Calculated properties

formula; space group; system; theory; remark; result; lab value
ordered Cd₀.₅Zn₀.₅O; I4̄2d; -; MACE-MPA-0 (machine-learned potential); without LO-TO splitting; highest-frequency Γ mode without LO–TO splitting 481 1/cm; -
Fe₃Al₂Si; P3̄m1; -; r2SCAN; -; minimum optical phonon frequency ω_min at the Γ point (imaginary modes negative) 197.5 1/cm; -
K₃Ag₃P₂; R3̄m; -; r2SCAN; -; "density 3.953 g/cm^3; mean nearest-neighbour (NN) spacing 2.810 angstrom; a-axis lattice constant 5.932 angstrom; c-axis lattice parameter 20.80 angstrom; average nearest-neighbor distance around P (CN = 3) 2.456 angstrom"; -
In₄SnO₈; C2/m; -; HSE06; -; calculated band gap 2.73 eV; -
NbSi₂; Cmcm; -; r2SCAN+rVV10; -; density of states within about 0.2 eV of the Fermi energy 0.378 states/eV per atom; -
ordered In₀.₂Al₀.₈P₀.₂As₀.₈; Imm2; -; AM05; -; enthalpy of formation -0.37 eV per atom; -
MgLa₂FeO₆; R3̄; -; PBEsol; -; minimum optical phonon frequency ω_min at the Γ point (imaginary modes negative) 51.29 1/cm; -
rutile SnO₂; P4₂/mnm; -4.5% uniaxial strain along [110]; r2SCAN; -; "minimum optical phonon frequency ω_min at the Γ point (imaginary modes negative) 85.02 1/cm; average lattice thermal conductivity at 300 K 38.64 W/m-K; κL (⊥ c, 300 K) 34.53 W/m-K; c-axis phonon thermal conductivity κph at T = 300 K 46.85 W/m-K; κl,avg (300 K, no isotope scattering) 40.42 W/m-K"; "unstrained SnO2 (P42/mnm): thermal conductivity 30.3 W/(m K) (ceramic, 311 K, 98% SnO2, bulk density 6.62 g/cm3), thermal conductivity 98 W/(m K) (along c, 300 K); unstrained SnO2 (rutile, P42/mnm): thermal conductivity 55 W/(m K) (in the basal plane)"
BaAgC₂; P4/mmm; -; OFR2; doubtful; average electron speed at the Fermi level 2.378 10⁵ m/s; -
PdCu₄In; Cmmm; -; HSE06; -; density of states within about 0.4 eV of the Fermi energy 0.266 states/eV per atom; -
TlCdRhCl₆; P312; +1% biaxial strain in the (10-10) plane, other dimensions held; HSE06; -; "mean nearest-neighbour (NN) spacing 2.483 angstrom; shortest Tl–X distance (X in the first shell) 3.276 angstrom; longest Tl bond length in the first coordination shell 3.297 angstrom"; -
Sc₃TiN₄; Cmmm; -; HSE06; -; calculated band gap 0.00 eV; -